PBEsol predicts that K2TiO3 [Immm, #71] has a ΔEf of -2.15 eV atom⁻¹. When K2TiO3 (Cmcm) is measured, the formation enthalpy is -1610 kJ/mol, or -2.781 eV/atom.
GFN1-xTB (tight binding) gives SnSi7 [Pm] a bulk modulus B of 81 GPa.
PBEsol gives MnPbO3 [R3c] (remark: not the ground state) a density of electronic states g(E) within roughly 0.4 eV on either side of the Fermi level of 0.286 states/eV per atom, a spin polarization ratio near the Fermi energy of 73.05 % and a maximum local spin moment of 2.812 Bohr magnetons.
r²SCAN gives Ni2In3 [P-3m1, #164] a volume of 17.6 Å³/atom. Experimentally, it has a volume of 17.65 Å³/atom (diffraction).
PBE predicts that ZrNi7Si8 [Amm2, #38] (with the lattice vectors of ZrTi7Si8) has a density of electronic states g(E) within roughly 0.4 eV on either side of the Fermi level of 0.550 states/eV per atom.
PBE gives SrC2N2O2 [C2/c, #15] a theoretical bandgap energy of 5.28 eV.
PW91 predicts that a 2D sheet of Pb3GeSSe7 has an E_vac − EF of 5.96 eV.
PBEsol predicts that Ba2MnFeO6 [P4/mmm, #123] (under uniaxial strain of -2.4% in the [100] direction) has a volume of 11.8 Å³/atom.
rev-vdW-DF2 predicts that SnWS4 [P2/m] (at 1 GPa) has a longest S–X distance (X = first-shell neighbor) of 2.649 Å and a relative volume variation of -2.666 %.
PBE gives Sm3MnGaS7 [P63, #173] a lattice parameter a of 9.883 Å and a unit-cell parameter c of 6.163 Å. Measurements on it find a = 9.8, c = 6.07 Å.
PET-OMAD-S+D3(BJ) (machine-learned potential) gives ScInN2 [R-3m, #166] ((10-10) biaxial strain, ε = +3%) (remark: without LO-TO splitting) a highest phonon wavenumber at q = 0 (without LO–TO splitting) of 570 1/cm.
PBE predicts that Li2CuGe [F-43m, #216] (with the lattice vectors of Li2AuGe) has an average nearest-neighbor distance of 2.708 Å and a mean distance between the copper site and the 8 closest atoms of 2.708 Å.
PBE predicts that LuScTa2O8 [C2, #5] ((001) biaxial strain, ε = -2%) has a longest O–X distance (X = first-shell neighbor) of 1.976 Å and an out-of-plane strain ε⊥ for the (001) orientation of 1.926 %.
r²SCAN predicts that KGeAsI2 [P-6m2, #187] (at 1.5 gigapascals) has a volume of 34.0 Å³/atom.
PET-OMat-S (machine-learned potential) predicts that PbZrO3 [Amm2] (+2% uniaxial strain along [010]) has an energy relative to the unstrained structure of 3.149 meV/atom and a tension-positive uniaxial stress of 3.339 GPa.
PET-OMat-S (machine-learned potential) predicts that In2MnFeO6 [R3, #146] (remark: not the ground state) has a volume of 11.8 Å³/atom.